We ran r2SCAN+rVV10 on Li3Mg2SbO6 (space group C2/m) and found that its modulus of rigidity is 76 GPa and its tensile modulus is 187 GPa. We ran r2SCAN+U+rVV10 on SnMn5Cl12 (space group C2/m, #12) and found that its computed bandgap energy is 3.41 eV. We ran an optimally tuned hybrid with spin-orbit coupling on c-indium oxide and found that its computed bandgap energy is 3.06 eV. When In2O3 (Ia-3) is measured, the band gap is 2.9 eV (cubic bixbyite). We ran r²SCAN on a (111)-oriented tetragonal Nb5Ge3 surface and found that its WF is 4.18 eV. We ran DD-r2SCANH with spin-orbit coupling on K5La4Si4O16F (space group I-4) and found that its difference between the lowest direct and fundamental band gaps (E_dir − E_g) in DD-r2SCANH is 0.01 eV. When a (012)-oriented Ni4Sc5Si6 surface (space group Immm, #71) (spin polarization neglected) is calculated with r²SCAN, the γ_surf is 1.69 J/m². When Ga2ZnSiAs4 (space group I-42m, #121) is calculated with HSE06, the formation energy is -0.36 eV per atom. We ran r2SCAN+U on VMnO4 (space group C2/c, #15) and found that its formation energy is -2.21 eV per atom. We ran r2SCAN+rVV10 on Mo3WSb4O4F36 (space group P1, #1) and found that its density ρ is 4.17 g/cc, its E_hull (compound itself excluded from the hull) is 4 meV per atom and its cohesive energy is 4.25 eV per atom. We ran r2SCAN+rVV10 on Ge3Te2Se (space group P-3m1) and found that its density ρ is 6.21 g/cc, its E_hull (compound itself excluded from the hull) is 64 meV per atom and its cohesive energy is 3.38 eV per atom. We ran r²SCAN on Sc2O3 (space group R-3c) (no spin) and found that its density ρ is 3.92 g/cc and its cohesive energy is 7.14 eV per atom. Measurements on Sc2O3 (Ia-3) find a cohesive energy of 7.07 eV per atom (heats of formation). Measurements on Sc2O3 (cubic, Ia-3) find a density of 3.841 g/cm³ (theoretical density). We ran HSE06 on Zn2GeO4 (space group R-3) and found that its static k value is 7.2. Experiment gives it a static permittivity of 7.02 (polycrystal, infrared dispersion analysis). When the (010) surface of BeGeN2 (space group Pna21) is calculated with DD-RSH-CAM, as a correction to r2SCAN, the electron affinity χ calculated with DD-RSH-CAM is 1.52 eV and the ionisation potential of the most stable crystal face calculated with DD-RSH-CAM is 7.27 eV. When W5Mo7 (space group P2/m) is calculated with r²SCAN, the V/N is 15.8 Å^3/atom. We ran r2SCAN+rVV10 on neutral Vac(Mg) in Mg15Ba2Na2 (space group R-3m, #166) and found that its vacancy-induced change in total magnetic moment is 0.00 μ_B. We ran r²SCAN on Cu16Mg6Si7 (space group Fm-3m, #225) and found that its computed bandgap energy is 0.00 eV.